{"compound": "HfFeGe", "space_group": "I4/mmm", "system": "(001) surface, 6.6 Å film", "method": "PBEsol", "surface energy per unit area [J m-2]": 1.53}
{"compound": "BaSrCdPBi(100) slab", "space_group": "Cmc2₁", "system": "9.2 Å film", "method": "LDA", "electron affinity [eV]": 3.31}
{"compound": "LaVO3", "space_group": "Pnma", "observed": "volume 12.11 Å³/atom (diffraction)", "method": "PET-OMat-S (machine-learned potential)", "remark": "not the ground state", "volume per atom [A^3/atom]": 12.6}
{"compound": "Co₄PdAl₅(110) slab", "space_group": "P4/mmm", "system": "6.0 Å film", "method": "HISS", "remark": "doubtful", "WF [eV]": 4.64}
{"compound": "TlCrVI₆(112̄0) slab", "space_group": "P312", "system": "14.2 Å film", "method": "HSE06", "electron affinity [eV]": 4.76}
{"compound": "La₂Cu₂Ga(100) slab", "space_group": "Immm", "system": "6.4 Å film", "method": "HSE06", "WF [eV]": 3.07}
{"compound": "CoPd₃(112̄0) slab", "space_group": "R3̄m", "system": "8.1 Å film", "method": "MEAM (force field)", "surface energy per unit area [J m-2]": 1.87}
{"compound": "YAgOSe", "space_group": "R3̄m", "method": "r²SCAN", "electron effective mass [m0]": 0.35}
{"compound": "Nb₆CuAs₂", "space_group": "P6̄2m", "method": "MS-PBEl", "volume per atom [A^3/atom]": 16.6}
{"compound": "Mn2Hg5", "space_group": "P4/mbm", "method": "LDA", "total magnetic moment per atom [μB per atom]": 1.07}
{"compound": "HfTaAg", "space_group": "P4/nmm", "system": "Mo dopant on a Ta site, 1 in 8", "method": "TM", "D(E) averaged from about 0.4 eV below to about 0.4 eV above E_F [states/eV per atom]": 0.795}
{"compound": "Hg₃ZnSe₂Te₂", "space_group": "Pm", "system": "I dopant on a Te site (next to 4 Hg), 1 in 8", "method": "r²SCAN", "substitution energy E_sub [eV]": -0.10}
{"compound": "TaSi₂", "space_group": "P3₁12", "system": "Cr dopant on a Ta site, 1 in 9", "method": "PBEsol", "D(E) averaged from about 0.4 eV below to about 0.4 eV above E_F [states/eV per atom]": 0.323}
{"compound": "GdScO3", "space_group": "P21/m", "system": "(001) surface, 12.0 Å film", "method": "MACE-MPA-0 (machine-learned potential)", "surface energy per unit area [J m-2]": 0.77}
{"compound": "Cd₄HgSe₅", "space_group": "I4̄m2", "method": "PET-OMat-S (machine-learned potential)", "polycrystalline shear modulus in the Voigt-Reuss-Hill approximation [GPa]": 14.91, "E_VRH [GPa]": 40.15, "elastic tensor component C11 [GPa]": 68.14, "elastic tensor component C12 [GPa]": 24.83, "elastic tensor component C13 [GPa]": 37.88, "elastic tensor component C33 [GPa]": 54.72}
{"compound": "LaPd₄Sn₂", "space_group": "P4₂/mnm", "method": "PBEsol", "bulk elastic modulus [GPa]": 126}
{"compound": "Rh₅NiAl₄", "space_group": "P4/mmm", "system": "neutral vacancy on the Al sublattice (8-fold site), 40-atom cell, from the pure elements", "method": "r²SCAN", "formation energy E_f [eV]": 3.09}
{"compound": "Ca₂Pd₆Ga", "space_group": "C2/m", "method": "HSEsol", "D(E) averaged from about 0.4 eV below to about 0.4 eV above E_F [states/eV per atom]": 0.265}
{"compound": "MgHgCu₈P₄", "space_group": "C2/m", "method": "LDA", "remark": "doubtful: the cells may differ in a second way, such as a distortion that only some of them made, so their differences needn't come from the stated change", "D(E) averaged from about 0.4 eV below to about 0.4 eV above E_F [states/eV per atom]": 0.235}
{"compound": "Sn5Te6", "space_group": "C2/m", "system": "Se substituting for Te (site 1 of 3), 1 in 18", "method": "rVV10", "D(E) averaged from about 0.4 eV below to about 0.4 eV above E_F [states/eV per atom]": 0.522}
{"compound": "W₃Mo", "space_group": "P4/nmm", "method": "PBEsol", "calculated electronic band gap [eV]": 0.00}
{"compound": "Cs₂AgVS₄(010) slab", "space_group": "Fddd", "system": "17.4 Å film", "method": "LDA", "remark": "doubtful: it includes the strain energy of another functional's geometry", "surface energy per unit area [J m-2]": 0.27}
{"compound": "In2Al6P5As3", "space_group": "P3m1", "method": "HSE06", "calculated largest gap near E_F [eV]": 1.499, "calculated energy gap between occupied and unoccupied states [eV]": 1.499}
{"compound": "bct In", "system": "substitutional Hg, 1 in 32", "method": "optPBE-vdW", "substitution energy E_sub [eV]": 0.05}
{"compound": "BaPtGa₃", "space_group": "I4mm", "system": "neutral antisite Ga on the Pt sublattice, 25-atom cell", "method": "HSE12", "D(E) averaged from about 0.4 eV below to about 0.4 eV above E_F [states/eV per atom]": 0.366}
{"compound": "Zn₂SiO₄", "space_group": "I4̄2d", "system": "Pd dopant on a Zn site, 1 in 12", "method": "PBEsol", "total spin moment m_s of the cell [Bohr magnetons]": 2, "maximum atom-resolved spin moment [Bohr magnetons]": 1.217}
{"compound": "NbCu₂", "space_group": "I4/mmm", "method": "r2SCAN-L", "D(E) averaged from about 0.2 eV below to about 0.2 eV above E_F [states/eV per atom]": 0.737, "⟨v_F⟩ [10⁵ m/s]": 5.538}
{"compound": "Sr₂SnO₄", "space_group": "Cmce", "system": "Nb dopant on a Sn site, 1 in 4", "method": "r²SCAN", "substitution energy E_sub [eV]": -2.50}
{"compound": "Ba2VSeS3", "space_group": "P21", "method": "PBEsol", "total magnetic moment per atom [μB per atom]": 0.14}
{"compound": "TiIrCoAl(110) slab", "space_group": "P4mm", "system": "10.6 Å film", "method": "SG4", "WF [eV]": 4.49}
{"compound": "Ir4Ni", "space_group": "I4/m", "method": "PBEsol", "elastic tensor component C33 [GPa]": 540.9, "elastic tensor component C44 [GPa]": 232.4, "polycrystalline Poisson's ratio ν (Hill average)": 0.272, "longitudinal wave velocity of the polycrystalline aggregate [km/s]": 5.463, "transverse wave speed c_T in a polycrystalline solid [km/s]": 3.058, "elastic Debye temperature θ_D [K]": 426.6}
{"compound": "IrPdSi", "space_group": "F4̄3m", "system": "neutral antisite Ir on the Si sublattice, 48-atom cell", "method": "PBEsol", "D(E) averaged from about 0.4 eV below to about 0.4 eV above E_F [states/eV per atom]": 0.421}